First-principles data

We ran HSE06 on Li5Zn4 (space group P-3m1) (remark: doubtful: it includes the strain energy of another functional's geometry) and found that its E_form is -0.2 eV/atom.

We ran HSE06 on ordered Sc0.5Al0.5YN2 (space group P2/m) and found that its calculated minimum direct band gap is 1.254 eV and its direction-averaged hole mass m_h (harmonic mean) is 0.371 m0.

We ran r²SCAN+SOC on Au4Sn3 (space group I4/mmm) and found that its E_form is 0.0 eV/atom.

When ZnAg (space group P-3m1) is calculated with RPA@r²SCAN, the E_form is 0.0 eV/atom. In experiments on ZnAg (β-brass (B2), Pm-3m), the formation enthalpy is -6.27 kJ/mol (298 K).

When Ca2NH (space group P-3m1) is calculated with vdW-DF2 (remark: without LO-TO splitting), the highest Γ-point phonon frequency is 753 cm-1.

When ordered Cu5Sn0.5Ge0.5 (space group C2/m) is calculated with BLYP, the DOS within ~0.4 eV of E_F is 0.281 states/eV per atom.

We ran HSE12s on TaCo2In (space group Fm-3m) (lattice fixed to that of TaRu2In) (remark: doubtful; without LO-TO splitting) and found that its highest Γ-point phonon frequency is 205 cm-1.

We ran LDA on NaBrF2 (space group P63/mmc) (at 4 GPa) and found that its calculated minimum direct band gap is 1.007 eV.

We ran rVV10 on Re2MoS4Se2 (space group P-6m2) and found that its magnetic moment is 0.0 μB/atom.

We ran r²SCAN+SOC on TiRu4Al3 (space group I4/mmm) and found that its volume per atom is 14 Å³ per atom.

We ran HSE06 on MoSi2-type Ti2Pd (space group I4/mmm) (-4.5% biaxial strain in the (100) plane, other dimensions held) (remark: without LO-TO splitting) and found that its highest Γ-point phonon frequency is 373 cm-1.

When HfSnS2Te2 (space group P3m1) is calculated with rev-vdW-DF2, the softest optical mode frequency at q = 0 (negative if unstable) is 18.79 cm-1.

We ran SCAN on TiN (titanium nitride) (space group P-62m) and found that its volume per atom is 10 Å³ per atom. When TiN (Fm-3m) is measured, the volume is 9.49 Å³/atom (diffraction).

When Ni2B (dinickel boride) (space group I4/mcm) is calculated with HSE03, the calculated energy gap is 0.0 eV. In experiments on Ni2B (I4/mcm), the band gap is 0 eV (metallic, no gap).

When ZnHOF (space group R3m) (starting from the monoclinic Cm structure) is calculated with r²SCAN+D3(BJ)-ATM, the static relative permittivity is 7.

When ScVO4 (scandium vanadate) (space group P2/c) is calculated with PBEsol, the speed of sound (longitudinal, polycrystalline) is 7.481 km s⁻¹, the v_t (polycrystal) is 3.722 km s⁻¹ and the elastic Debye temperature θ_D is 575.8 K.

When RbOsF6 (space group R-3m) is calculated with PBEsol, the c44 is 4.53 GPa, the maximum atom-resolved spin moment is 1.587 μ_B, the ν (Hill average) is 0.304, the speed of sound (longitudinal, polycrystalline) is 2.189 km s⁻¹, the v_t (polycrystal) is 1.163 km s⁻¹ and the elastic Debye temperature θ_D is 150.7 K.

When RbLi2AsBr6 (space group R-3) is calculated with optB88-vdW, the volume per atom is 31 Å³ per atom.

We ran LDA on Cu2InScSe3S (space group P1) and found that its effective mass of electrons is 0.24 m0.

When BaFeRhP2 (space group I-4m2) (under uniaxial strain of +1% in the [001] direction, other dimensions fixed) is calculated with BLYP, the DOS within ~0.2 eV of E_F is 0.437 states/eV per atom.

When W2PtRu (space group Amm2) is calculated with r2SCAN, the electron-phonon coupling constant λ is 0.843 and the mean free path of electrons at 300 K is 2.323 nm.

We ran PET-MAD-S 1.6 (machine-learned potential) on TaNb2TiN4 (space group P3m1) and found that its c44 is 201.2 GPa, its ν (Hill average) is 0.169, its speed of sound (longitudinal, polycrystalline) is 7.691 km s⁻¹, its v_t (polycrystal) is 4.853 km s⁻¹ and its elastic Debye temperature θ_D is 724.1 K.

When Ca2Au3Ga (space group Pmm2) is calculated with HSE06 (remark: doubtful), the DOS within ~0.2 eV of E_F is 0.435 states/eV per atom.

When ordered Sn0.1Ge0.3Si0.6 (space group I-4m2) is calculated with GFN1-xTB (tight binding), the compression modulus is 77 GPa.